Calculated properties

Crystal  Symmetry  System  experiment  Functional  Result
Mn₂Fe₂PdZn  P4/nmm  -  -  DFT-r2SCAN  density 8.03 g/cm³; energy above competing phases 47 meV/atom; cohesive energy 3.73 eV/atom; states at Fermi level 0.54 per eV per atom
CoReO4I  R3m  -  -  DFT-r2SCAN  energy of formation -1.31 eV per atom
Li₂Mn₃B₂O₇  Cc  transition: Néel  -  r2SCAN fit to orders, Monte Carlo  Néel temperature by the fit to orders 399 K
USi  Pnma  without spin polarization  -  DFT-r2SCAN  volume 18.6 Å³ per atom
YbNiO3  P21/c  -  -  r2SCAN+U  energy of formation -2.28 eV per atom
Ba₃WO₆  C2/m  -  -  PBE0  energy of formation -2.73 eV per atom
Cs₆Pd₂Pt  Cmcm  -  -  DFT-PBE  net moment 0.00 μB per atom
Mn₂Rh₄AlSi  R-3m  -  -  DFT-r2SCAN  net moment 1.14 μB per atom
Ca₂SnBr₆  P-3m1  -  -  r2SCAN+rVV10  volume 32.7 Å³ per atom
NiPdO₃  R-3  -  -  r2SCAN+rVV10  density 7.01 g/cm³; energy above competing phases -3 meV/atom; cohesive energy 4.43 eV/atom
FeCl2·2H2O  Immm  -  FeH4(ClO)2 (C2/m): saturation moment per atom = 0.4722 μB (in a saturating field, 4 K, static-field magnetization)  HSE06+D3  net moment 0.00 μB per atom
Th₃PaO₈  Cmmm  -  -  r2SCANh  largest atomic moment 0.78 μB; magnetisation 0.00 T